{"formula": "B2S4Sr", "sg": "R-3", "xc": "PBEsol ΔSCF, scaled to measurement", "first 4f-to-5d absorption energy E_abs of Ce(III) [eV]": 3.13, "5d-to-4f radiative transition energy of trivalent cerium [eV]": 2.81}
{"formula": "B2F2H10Sr3", "sg": "P-1", "xc": "PBEsol ΔSCF, scaled to measurement", "first 4f-to-5d absorption energy E_abs of Ce(III) [eV]": 1.84, "5d-to-4f radiative transition energy of trivalent cerium [eV]": 1.37}